{"formula": "cubic BaCu8Te6S", "sg": "No. 200", "xc": "DFT-r2SCAN", "V/N [Å3/atom]": 21.7}
{"formula": "Li2TaMoCo4", "sg": "P4/mmm", "xc": "DFT-PBEsol", "V/N [Å3/atom]": 11.7}
{"formula": "tetragonal AgBr", "sg": "No. 113", "xc": "r²SCAN+rVV10", "V/N [Å3/atom]": 24.2, "observed": "AgBr (Fm-3m): volume 24.04 Å³/atom (diffraction)"}
{"formula": "RbKAg4Te3", "sg": "C2/m", "xc": "r²SCAN+rVV10", "V/N [Å3/atom]": 29.0}
{"formula": "monoclinic BeGa2Te2", "sg": "No. 8", "xc": "r²SCAN+rVV10", "V/N [Å3/atom]": 25.1}
{"formula": "monoclinic NbMnAuSnSi", "sg": "No. 6", "xc": "DFT-r2SCAN", "V/N [Å3/atom]": 17.7}
{"formula": "rhombohedral ScGaO2", "sg": "No. 166", "xc": "DFT-r2SCAN", "V/N [Å3/atom]": 13.1}
{"formula": "CsCl-type CoSi", "sg": "Pm-3m", "xc": "r²SCAN+rVV10", "V/N [Å3/atom]": 10.5}
{"formula": "rhombohedral Mg2CoSe3", "sg": "No. 166", "xc": "r²SCAN+rVV10", "V/N [Å3/atom]": 19.3}
{"formula": "monoclinic AgCuPtS2", "sg": "No. 14", "xc": "r²SCAN+rVV10", "V/N [Å3/atom]": 17.2}
{"formula": "orthorhombic Ga2SiTe5", "sg": "No. 59", "xc": "r²SCAN+rVV10", "V/N [Å3/atom]": 32.4}
{"formula": "orthorhombic MgTaNb2S6", "sg": "No. 20", "case": "no spin", "xc": "r²SCAN+rVV10", "V/N [Å3/atom]": 18.6}
{"formula": "monoclinic Ni2SnO5", "sg": "No. 13", "xc": "r²SCAN+U+rVV10", "V/N [Å3/atom]": 10.4}
{"formula": "orthorhombic La3NiGe2", "sg": "No. 62", "xc": "DFT-r2SCAN", "V/N [Å3/atom]": 26.3}
{"formula": "rhombohedral Cs4HgCdAsP", "sg": "No. 160", "xc": "DFT-r2SCAN", "V/N [Å3/atom]": 41.9}
{"formula": "trigonal La4O5", "sg": "No. 164", "xc": "DFT-r2SCAN", "V/N [Å3/atom]": 18.4}
{"formula": "trigonal Mg3Mo2H18", "sg": "No. 147", "xc": "r²SCANh", "V/N [Å3/atom]": 8.0}
{"formula": "Ti2NbAl2", "sg": "R-3m", "xc": "DFT-r2SCAN", "V/N [Å3/atom]": 17.1}
{"formula": "rhombohedral InMo3F12", "sg": "No. 148", "xc": "DFT-r2SCAN", "V/N [Å3/atom]": 14.2}
{"formula": "Zn2OTe", "sg": "P21", "xc": "r²SCAN+rVV10", "V/N [Å3/atom]": 20.4}
{"formula": "monoclinic AgRuTaO5", "sg": "No. 14", "xc": "DFT-r2SCAN", "V/N [Å3/atom]": 11.9}
{"formula": "tetragonal Ni3In2Bi5", "sg": "No. 139", "xc": "r²SCAN+rVV10", "V/N [Å3/atom]": 22.8}
{"formula": "InC2", "sg": "P-3", "xc": "r²SCAN+rVV10", "V/N [Å3/atom]": 15.3}
{"formula": "orthorhombic CrSn2O6", "sg": "No. 29", "xc": "r²SCAN+U+rVV10", "V/N [Å3/atom]": 10.9}